Calculated properties

## orthorhombic Ca2BN2Cl (001) surface (space group Pnma), 9.0 Å film
r2SCAN meta-GGA results
calculated direct band gap: 0.532 eV
measured: bulk Ca2BN2Cl (Pnma): band gap = 3.99 eV (powder, diffuse reflectance)